Task: estimate the GW (G0W0 from PBE) result for half-Heusler ZnLiP (8 GPa).
Answer: calculated band gap Eg 1.75 eV
Experimentally, ZnLiP (F-43m) at ambient pressure has a band gap of 2.12 eV (95 K).